{"formula": "MgZnCo4S8", "sg": "F-43m", "case": "-3% biaxial strain in the (111) plane", "xc": "GW (G0W0@r2SCAN)", "calculated smallest direct gap [eV]": 1.440}
{"formula": "InSnBi", "sg": "P4̄3m, #215", "xc": "PET-OMat-S (machine-learned potential)", "remark": "without LO-TO splitting", "highest zone-center phonon [cm⁻¹]": 102}
{"formula": "NbMo₂Ge₂Si₄", "sg": "Fmm2, #42", "xc": "GGA-PBEsol", "elastic Debye temperature [K]": 626.6}
{"formula": "LiO2Cl", "sg": "Cmcm", "xc": "MACE-MPA-0+D3(BJ) (machine-learned potential)", "volume [Å³ per atom]": 13.6, "observed": "LiO2Cl (P42/ncm): volume = 14.35 Å³/atom (293 K, diffraction)"}
{"formula": "ZnMoO₄", "sg": "I4₁/a, #88", "xc": "GGA-PBEsol", "volume [Å³ per atom]": 11.0, "observed": "ZnMoO4 (P-1): volume = 14.27 Å³/atom (diffraction)"}
{"formula": "Hg₂Cd₄S₂Te₃Se", "sg": "Cm, #8", "xc": "GGA-PBEsol", "formation energy [eV per atom]": -0.35}
{"formula": "rutile CrO2", "sg": "P42/mnm", "xc": "r²SCAN", "remark": "not the ground state", "density [g/cm³]": 4.903, "mean distance to the nearest neighbour [Å]": 1.886, "lattice constant a [Å]": 4.445, "lattice constant c [Å]": 2.880, "mean distance from the Cr site to its 6 nearest neighbours [Å]": 1.899, "observed": "density = 4.89 g/cm³ (rutile, X-ray density), a = 4.41 Å"}
{"formula": "C₁₀H₈", "sg": "P2₁/c, #14", "xc": "vdW-DF3-opt2", "volume [Å³ per atom]": 9.1, "observed": "volume = 9.51 Å³/atom (293 K, diffraction)"}
{"formula": "Co2AgAl4", "sg": "R-3m", "case": "no spin", "xc": "r2SCAN-L", "density of states within about 0.4 eV of the Fermi level [states/eV per atom]": 0.675}
{"formula": "BeMg₃S₂Se₂", "sg": "R3m, #160", "xc": "GGA-PBEsol", "elastic constant C13 [GPa]": 38.94, "elastic constant C33 [GPa]": 112.2, "elastic constant C44 [GPa]": 13.85, "Poisson's ratio (Hill average)": 0.352, "longitudinal speed of sound in a polycrystal [km/s]": 5.398, "transverse speed of sound in a polycrystal [km/s]": 2.579}
{"formula": "CaGe2O5", "sg": "P-1", "xc": "GGA-PBEsol", "electron effective mass [electron masses]": 0.34}
{"formula": "C₂H₁₀BN", "sg": "P2₁/c, #14", "xc": "PBEsol+D3(BJ)", "remark": "doubtful", "hole mass (harmonic mean over directions) [m_e]": 2.769}
{"formula": "W₂MoSe₄Te₂", "sg": "P3m1, #156", "case": "under biaxial strain of -0.75% in the (0001) plane", "xc": "TASK", "remark": "doubtful", "electron effective mass [electron masses]": 0.46}
{"formula": "LiVPtCd", "sg": "F4̄3m, #216", "xc": "PET-OMat-S+D3(BJ) (machine-learned potential)", "shear modulus (Hill average) [GPa]": 40.05, "Young's modulus (Hill average) [GPa]": 110.8, "elastic constant C11 [GPa]": 188.9, "elastic constant C12 [GPa]": 143.4, "elastic constant C44 [GPa]": 58.52, "Poisson's ratio (Hill average)": 0.384}
{"formula": "Li₅PTe", "sg": "P4/mmm, #123", "xc": "r2SCAN0", "calculated smallest direct gap [eV]": 3.303}
{"formula": "CdGaSbTe", "sg": "R3m, #160", "xc": "GGA-PBEsol", "formation energy [eV per atom]": -0.22}
{"formula": "ZrNiPdSi2", "sg": "I-4m2", "xc": "AM05", "formation energy [eV per atom]": -0.87}
{"formula": "YCuF₆", "sg": "R3̄, #148", "xc": "SevenNet-l3i5 (machine-learned potential)", "volume [Å³ per atom]": 15.5}
{"formula": "Pt₃Ni₂Al", "sg": "Cmmm, #65", "xc": "EAM (force field)", "shear modulus (Hill average) [GPa]": 54.81, "Young's modulus (Hill average) [GPa]": 150.8, "Poisson's ratio (Hill average)": 0.376, "longitudinal speed of sound in a polycrystal [km/s]": 4.279, "transverse speed of sound in a polycrystal [km/s]": 1.910, "elastic Debye temperature [K]": 269.9}
{"formula": "Zn₂GaMg", "sg": "Pmma, #51", "case": "under uniaxial strain of +2% in the [001] direction", "xc": "r²SCAN", "calculated band gap [eV]": 0.00}
{"formula": "Hf₃S₅Se", "sg": "Cm, #8", "xc": "HSE06+D3", "remark": "doubtful", "electron effective mass [electron masses]": 0.57}
{"formula": "ZrGa₂F₈", "sg": "C2/m, #12", "case": "lattice fixed to that of TiGa₂F₈", "xc": "r²SCAN", "calculated smallest direct gap [eV]": 4.205}
{"formula": "Nb₄InSnC₂", "sg": "P6̄m2, #187", "xc": "r2SCAN+SOC", "density of states within about 0.2 eV of the Fermi level [states/eV per atom]": 0.459}
{"formula": "SrCd₃Al₂", "sg": "P6/mmm, #191", "xc": "HSE", "bulk modulus [GPa]": 46}
{"formula": "Ca₂MgAu₄Ga₃", "sg": "P4̄m2, #115", "xc": "LDA", "remark": "doubtful: it includes the strain energy of another functional's geometry", "formation energy [eV per atom]": -0.61}
{"formula": "Pb₂Zn₃STe₄", "sg": "R3m, #160", "case": "lattice fixed to that of Cd₂Zn₃STe₄", "xc": "HSE", "calculated smallest direct gap [eV]": 1.182}
{"formula": "Sc₂GaF₉", "sg": "P3̄m1, #164", "case": "under uniaxial strain of -3.6% in the [0001] direction", "xc": "HSE", "mean transverse strain [%]": 1.438}
{"formula": "TaCu₅Au₄", "sg": "C2/m, #12", "xc": "EAM (force field)", "shear modulus (Hill average) [GPa]": 30.45, "Young's modulus (Hill average) [GPa]": 84.75, "Poisson's ratio (Hill average)": 0.392, "longitudinal speed of sound in a polycrystal [km/s]": 3.392, "transverse speed of sound in a polycrystal [km/s]": 1.431, "elastic Debye temperature [K]": 198.2}
{"formula": "Ag₂CuRu₂", "sg": "I4/mmm, #139", "xc": "GGA-PBEsol", "calculated band gap [eV]": 0.00}
{"formula": "ordered GaTe₀.₁₂₅Se₀.₅S₀.₃₇₅", "sg": "P3m1, #156", "case": "under biaxial strain of -0.8% in the (0001) plane", "xc": "HSE06+D3", "calculated smallest direct gap [eV]": 1.103}
{"formula": "BaZnGe2O6", "sg": "R-3", "case": "on the lattice of SrZnGe2O6", "xc": "r²SCAN", "elastic constant C13 [GPa]": 75.40, "elastic constant C33 [GPa]": 259.6, "elastic constant C44 [GPa]": 28.94, "Poisson's ratio (Hill average)": 0.334, "longitudinal speed of sound in a polycrystal [km/s]": 6.359, "transverse speed of sound in a polycrystal [km/s]": 3.174}
{"formula": "CrV₂ZnN", "sg": "P4/mmm, #123", "xc": "LDA", "remark": "doubtful", "magnetic moment [μB per atom]": 0.00}